{"formula": "Mg3OsSc2", "sg": "P4/mmm, #123", "xc": "HSE", "V/N [Å3/atom]": 21.3}
{"formula": "LaPtSi3", "sg": "I4mm, #107", "xc": "N12", "V/N [Å3/atom]": 17.4}
{"formula": "Rh2O3(II)-type indium oxide", "case": "-0.75% [010] uniaxial strain", "xc": "r2SCAN+D4", "V/N [Å3/atom]": 12.2, "experiment": "unstrained In2O3 (R-3c): volume = 12.61 Å³/atom (diffraction)"}
{"formula": "O5TiW", "sg": "Amm2, #38", "xc": "HISS", "V/N [Å3/atom]": 12.6}
{"formula": "strontium nitride", "sg": "C2/m, #12", "xc": "r2SCAN+D4", "V/N [Å3/atom]": 21.1}
{"formula": "Ta2Pd", "sg": "P4/nmm", "xc": "GGA-PBEsol", "V/N [Å3/atom]": 16.6}
{"formula": "Mg3ZnO4", "sg": "P3m1", "case": "+1.5% biaxial strain in the (0001) plane", "xc": "PET-OMat-S (machine-learned potential)", "V/N [Å3/atom]": 12.5}
{"formula": "AsIn3P2", "sg": "Cm, #8", "xc": "GGA-PBEsol", "V/N [Å3/atom]": 26.3}
{"formula": "ZrCuGe", "sg": "P63/mmc", "xc": "PET-OMat-S (machine-learned potential)", "V/N [Å3/atom]": 16.7}
{"formula": "Cl4Cs2RbTl", "sg": "I4/mmm, #139", "case": "-1% [001] uniaxial strain", "xc": "PET-OMAD-S (machine-learned potential)", "V/N [Å3/atom]": 37.0}
{"formula": "CaSnO3", "sg": "R-3", "xc": "r²SCAN", "V/N [Å3/atom]": 13.4, "experiment": "volume = 13.29 Å³/atom (diffraction)"}
{"formula": "In3GaTeS3", "sg": "Pm", "case": "+1.5% biaxial strain in the (001) plane", "xc": "r²SCAN", "V/N [Å3/atom]": 26.8}